PBEsol gives C1 Fe2 Ga1 in P-6m2 an E_f of -0.1 eV per atom. HSE06 predicts that Al2 Ba1 Ge1 O6 in R-3 has an E_f of -2.8 eV per atom. PET-MAD-S 1.6 (machine-learned potential) predicts that S6 Sn1 Ta1 Zr1 in Cm (remark: doubtful: it includes the strain energy of another functional's geometry) has an E_f of -1.2 eV per atom. r2SCAN-L predicts that Ti3S4SeTe in P3m1 (remark: doubtful: it includes the strain energy of another functional's geometry) has an E_f of -1.3 eV per atom. r2SCAN+rVV10 gives Ga3 Ta5 in I4/mcm (remark: doubtful: it includes the strain energy of another functional's geometry) an E_f of -0.3 eV per atom. Experiment gives Ga3 Ta5 (I4/mcm) a formation enthalpy of -226.4 kJ/mol (powder, direct synthesis calorimetry at 1373 K). SevenNet-0 (machine-learned potential) predicts that Pb3SnSeSTe2 in Pm (Pm order with 20% unlike pairs) has an E_f of -0.5 eV per atom. PBEsol gives Y4CuAg2In in R-3m an E_f of -0.4 eV per atom. PBEsol predicts that Gd3 Si7 in Cmmm has an E_f of -0.5 eV per atom. PET-OMAD-S+D3(BJ) (machine-learned potential) predicts that Ti4SnS10 in C2/m has an E_f of -1.3 eV per atom. rev-vdW-DF2 gives Ge1 In2 O6 Zn1 in P-3m1 an E_f of -1.4 eV per atom. PBEsol predicts that Cu6 Nb1 Te8 V1 in P-4m2 has an E_f of -0.2 eV per atom. PBEsol predicts that Ba3 Ir1 O6 in C2/m has an E_f of -2.1 eV per atom. PBE predicts that As6 Ba2 Fe6 K1 in C2/m has an E_f of -0.5 eV per atom. HSE06 predicts that Hg1 Ni2 Sc3 in P4/mmm has an E_f of -0.5 eV per atom. MS0 predicts that Al7 Co1 Ti2 W2 in Imm2 (remark: doubtful: it includes the strain energy of another functional's geometry) has an E_f of -0.2 eV per atom. PBEsol gives Hf2Si2CGe3 in Cmm2 an E_f of 0.1 eV per atom. r2SCAN predicts that O4 Ta1 Ti1 in P21/c has an E_f of -3.2 eV per atom. r2SCAN predicts that Li7Nb12N24 in P-1 has an E_f of -0.7 eV per atom. SevenNet-l3i5 (machine-learned potential) gives BS in P63/mmc (remark: doubtful: it includes the strain energy of another functional's geometry) an E_f of 1.2 eV per atom. LDA gives Ca1 Mn2 O3 in Cmmm (remark: doubtful: it includes the strain energy of another functional's geometry) an E_f of -2.1 eV per atom. PBEsol predicts that Au6 In1 Sb1 in Pmm2 has an E_f of -0.1 eV per atom. SCAN+rVV10 predicts that Ga1 Ru2 Zn1 in I4/mmm (remark: doubtful: it includes the strain energy of another functional's geometry) has an E_f of 0.0 eV per atom. SCAN+rVV10 gives ordered InP0.5As0.5 in R-3m an E_f of -0.2 eV per atom. MS-B86bl gives Hg1 Pb2 Sn1 Te4 in P2/m (remark: doubtful: it includes the strain energy of another functional's geometry) an E_f of -0.2 eV per atom. BLYP gives Hf8 Ni1 Ru3 in P4/mmm (remark: doubtful: it includes the strain energy of another functional's geometry) an E_f of -0.4 eV per atom. r2SCAN gives Pb3 Te4 Zn1 in R-3m an E_f of -0.4 eV per atom. LDA predicts that Ti5Mo4Ir in P4/mmm (remark: doubtful: it includes the strain energy of another functional's geometry) has an E_f of -0.3 eV per atom. PBEsol gives Co3 Fe2 Re3 in Pm an E_f of 0.1 eV per atom. HSE06 gives Ca1 Cl6 Si1 in R-3 an E_f of -1.5 eV per atom. PBEsol gives strontium chromium rhenium oxide in Fm-3m (remark: doubtful: it includes the strain energy of another functional's geometry) an E_f of -2.5 eV per atom. rVV10 predicts that F6 Fe1 Nb1 in Fm-3m has an E_f of -2.7 eV per atom. MS0 gives zinc orthosilicate phase II (remark: doubtful: it includes the strain energy of another functional's geometry) an E_f of -2.1 eV per atom. Experimentally, Zn2SiO4 (R-3) has a formation enthalpy of -1636.7 kJ/mol (298 K).